| compound | space group | case | method | remark | result | expt. |
|---|---|---|---|---|---|---|
| face-centered cubic Au | - | - | DFT-PBEsol | - | volume 17 Å^3/atom | volume 16.96 Å³/atom (diffraction) |
| BaSiF6 | Fm-3m | - | vdW-DF-cx | without LO-TO splitting | highest phonon wavenumber at q = 0 (without LO–TO splitting) 709 1/cm | - |
| ScPtZn | #63 | - | vdW-DF2 | - | formation energy -1.0 eV per atom | - |
| chalcopyrite CuAlS2 | - | - | SevenNet-0 (machine-learned potential) | - | volume 19 Å^3/atom | volume 18.57 Å³/atom (diffraction) |
| Zr2Ti2CoIrSi4 | #21 | - | hybrid DFT (HSE06) | - | calculated energy band gap 0.0 eV | - |
| ScAsS | #129 | - | PET-OMat-S (machine-learned potential) | - | formation energy -1.3 eV per atom | - |
| PtAu5 | Cmmm | -1.2% biaxial strain in the (100) plane | SevenNet-l3i5 (machine-learned potential) | - | volume 18 Å^3/atom | - |
| In2Ga5P4As3 | #8 | - | DFT (LDA) | doubtful: it includes the strain energy of another functional's geometry | formation energy -0.3 eV per atom | - |
| ZrMo2SiC4 | #156 | - | DFT-PBEsol | - | average DOS within approximately ±0.2 eV of the Fermi level 0.336 states/eV per atom | - |
| Ga2B2As2PSb | #3 | - | hybrid DFT (HSE06) | - | effective mass of electrons 0.23 mₑ | - |
| ZnAt2 | #164 | - | r2SCAN+rVV10 | - | volume 35 Å^3/atom | - |
| Sr2AlNbO6 | #225 | - | r2SCAN+D3(BJ)-ATM | - | formation energy -3.3 eV per atom | - |
| OsB2 | P63/mmc | - | mBEEF | - | formation energy -0.1 eV per atom | - |
| Pb2ScNbO6 | #225 | using the Pb2AlNbO6 cell parameters | DFT-PBEsol | without LO-TO splitting | highest phonon wavenumber at q = 0 (without LO–TO splitting) 957 1/cm | - |
| K4Ba4AsP3 | #215 | - | DFT (r2SCAN) | - | volume 38 Å^3/atom | - |
| CaPtGa | #194 | - | MS2 | - | volume 21 Å^3/atom | CaPtGa (Pnma): volume 20.14 Å³/atom (diffraction) |